Simulation summary

HSE06+D3(BJ) gives HfSSe (space group #156) (at a pressure of 6 GPa) a mean atomic volume of 20.0 Å3/atom.
In experiments on NbSe2Cl2 (P-1), the volume is 23.68 Å³/atom (diffraction). rVV10 gives NbSe2Cl2 (space group C2/m) a mean atomic volume of 23.9 Å3/atom.
r²SCAN+D3(BJ) gives LaTlO<sub>3</sub> (space group #194) a mean atomic volume of 16.4 Å3/atom.
Experiment gives BaNb2O6 (P21/c) a volume of 13.86 Å³/atom (diffraction). r²SCAN gives BaNb<sub>2</sub>O<sub>6</sub> (space group #123) a mean atomic volume of 14.2 Å3/atom.
AM05 gives CdMg3O4 (space group P-4m2) a mean atomic volume of 13.0 Å3/atom.
Experimentally, WCo3 (P63/mmc) has a volume of 11.69 Å³/atom (diffraction). r²SCAN+rVV10 predicts that D019 WCo3 (space group P63/mmc) has a mean atomic volume of 11.2 Å3/atom.
In experiments on unstrained RuSn2 (I4/mcm), the volume is 19.37 Å³/atom (diffraction). GGA-PBEsol predicts that RuSn2 (space group I4/mcm) (-0.8% biaxial strain in the (100) plane) has a mean atomic volume of 19.0 Å3/atom.
Measurements on HfO2 (P21/c) at ambient pressure find a volume of 11.53 Å³/atom (diffraction). GGA-PBEsol gives anatase HfO<sub>2</sub> (space group #141) (at a pressure of 3 GPa) a mean atomic volume of 13.6 Å3/atom.
rVV10 gives TaBS (space group #166) a mean atomic volume of 14.3 Å3/atom.
rSCAN gives PdRh<sub>2</sub>Ga<sub>3</sub> (space group #123) a mean atomic volume of 13.9 Å3/atom.
WC gives SrCdSn (space group #186) a mean atomic volume of 27.8 Å3/atom.
SevenNet-l3i5 (machine-learned potential) gives Sr<sub>2</sub>HfO<sub>3</sub>F<sub>2</sub> (space group #129) a mean atomic volume of 15.9 Å3/atom.